{"compound": "Ba₂TeSeO₆", "space_group": "Pm, #6", "method": "SevenNet-l3i5 (machine-learned potential)", "remark": "without LO-TO splitting", "maximum zone-center phonon frequency (no LO-TO splitting) [1/cm]": 757}
{"compound": "cubic zinc(II) sulfide", "system": "pressure: 3 GPa", "method": "DFT-PBE", "volume per atom [A^3/atom]": 19, "experimental value": "ZnS (F-43m) at ambient pressure: volume = 20.51 Å³/atom (diffraction)"}